Calculated properties

| Compound | Symmetry | System | Theory | Remark | Result | expt. |
|---|---|---|---|---|---|---|
| barium osmium silicide (BaOsSi) | P4/nmm, #129 | - | PBEsol | - | D_calc 7.65 g cm⁻³; decomposition energy ΔE_d (compound minus competing phases) -9 meV atom⁻¹; DOS(E_F) 0.59 per eV per atom | - |
| BiTeCl (bismuth telluride chloride) | P6_3mc, #186 | - | r²SCAN+rVV10 | - | lattice thermal conductivity along the a axis at 300 K from the Boltzmann transport equation with r2SCAN 3.33 W/(m·K); κ_ph(300 K) parallel to b from the Peierls–Boltzmann equation at the r²SCAN level 3.33 W/(m·K); r2SCAN BTE lattice thermal conductivity along c at 300 K 0.79 W/(m·K); cutoff MFP giving half of the total lattice thermal conductivity at 300 K by the BTE with the r2SCAN meta-GGA 24.8 nm; lattice contribution to the thermal conductivity at 300 K (directional average, single isotope per element, r2SCAN + BTE) 2.50 W/(m·K); four-phonon contribution to the total scattering rate of heat-carrying phonons at 300 K (BTE, r2SCAN) 13.2 % | - |
| Hf-Zn compound HfZn | Pm-3m, #221 | - | r²SCAN+rVV10 | - | formation enthalpy -0.24 eV atom⁻¹ | - |
| 1T-zirconium(IV) selenide | - | - | vdW-DF3-opt2 | - | net magnetic moment μ 0.00 μB per atom | - |
| Sc2In4O9 | P-3c1 | - | Boltzmann equation in r²SCAN | - | off-diagonal share of the lattice thermal conductivity at 300 K from r2SCAN Boltzmann transport 5.04 %; κ_L anisotropy (max/min) at 300 K from the r²SCAN phonon BTE 1.00; smallest principal value of the lattice thermal conductivity tensor at 300 K from the Boltzmann transport equation with r²SCAN 10.42 W/(m·K); average frequency-normalised phonon broadening at 300 K at the r2SCAN level 1.8 %; average κ_L (r2SCAN, 300 K) 10.43 W/(m·K) | - |
| magnesium indium telluride (Mg2In2Te5) | P-3m1, #164 | - | r²SCAN+rVV10 | - | formation enthalpy -0.68 eV atom⁻¹ | - |
| Ir-Sn compound Ir5Sn7 | P-4n2, #118 | wavelength: 633, thickness: 10 | r2SCAN | - | CIELAB yellow-blue coordinate b* 0.0; CIE 1976 a,b chroma 1; planar-surface α_s 51 %; light transmittance τ_v of a layer of thickness 10 nm under daylight illumination 23 %; bandwidth of hyperbolic dispersion 0.00 eV; difference in reflectivity between polarization directions at a wavelength of 633 nm 1 points | - |
| lithium beryllium nitride (LiBeN) | P2_1/c, #14 | - | r2SCAN | - | ion-clamped dielectric constant (r²SCAN) 4.11 | - |
| RuSb2O6 | P4_2/mnm, #136 | - | r2SCAN | - | shear modulus G 86 GPa; elastic modulus (E) 225 GPa | - |
| KSbS2 | P21/c | - | HSE06 | - | calculated minimum direct band gap 2.60 eV; calculated band gap with SOC 2.56 eV | KSbS2 (C2/c): band gap 1.67 eV (polycrystal, 300 K, database entry flagged as not calculated) |
| potassium tin arsenide (KSn3As3) | Pnma, #62 | temperature: 300, mass of: K, mass: 85.5 | Boltzmann equation in r²SCAN+rVV10, with K's mass set to 85.5 | - | share of κ_lat due to interband phonon tunnelling at 300 K (r2SCAN, Boltzmann equation, mass substitution on one element) 6.59 %; four-phonon contribution to the total scattering rate of heat-carrying phonons at 300 K with one element's mass modified (BTE, r2SCAN) 14.6 %; phonon MFP at 50% κ_L accumulation at 300 K from the r2SCAN BTE with the atomic mass of one element modified 14.3 nm; BTE-calculated LTC along the a axis at 300 K using r2SCAN with one element assigned a different mass 0.73 W/(m·K); r2SCAN lattice thermal conductivity κ_lat in the b direction at 300 K from the Boltzmann transport equation with one element's mass altered 2.86 W/(m·K); r²SCAN Boltzmann transport lattice thermal conductivity κ_lat along c at 300 K with an artificial mass for one element 0.36 W/(m·K) | - |
| potassium dysprosium cadmium telluride (KDyCdTe3) | Cmcm, #63 | temperature: 300, mass of: K, mass: 132.9 | Boltzmann equation in r²SCAN+rVV10, with K's mass set to 132.9 | - | κ_l,avg (300 K, BTE, r2SCAN, mass of one element modified) 0.73 W/(m·K); largest eigenvalue of κ_lat (r2SCAN, phonon BTE, T = 300 K, one element's mass altered) 1.20 W/(m·K); r2SCAN BTE phonon thermal conductivity κ_ph in the direction of poorest heat conduction at 300 K, with one element assigned a different mass 0.37 W/(m·K); κ_L,max/κ_L,min at 300 K (r²SCAN, BTE, mass of one element modified) 3.26; isotopically pure average lattice thermal conductivity at 300 K (r2SCAN, BTE, one element's mass changed) 0.73 W/(m·K); mean phonon Γ/ω at 300 K (r2SCAN BTE, atomic mass of one species altered) 3.00 % | - |
| WMo | P4/nmm | - | r2SCAN | - | net magnetic moment μ 0.00 μB per atom | - |
| gallium titanium tantalum oxide (GaTiTaO6) | P4_2nm, #102 | - | r2SCAN | - | D_calc 6.81 g cm⁻³; decomposition energy ΔE_d (compound minus competing phases) 24 meV atom⁻¹; cohesive energy 6.49 eV atom⁻¹ | - |
| molybdenum iron carbide (Mo6Fe11C5) | C2/m, #12 | - | r²SCAN+DMFT at 600 K with a fixed double counting, paramagnetic, with an assumed rate for phonons | - | dc resistivity ρ at T = 600 K (DMFT) 92 uOhm cm; thermopower at 600 K from DMFT 1 uV/K | - |
| Cu2GaAlSe2S2 | C2 | - | HSE06 | with a line 97% as strong at 403 cm⁻¹ | position of the strongest IR peak (HSE06) 421 1/cm | - |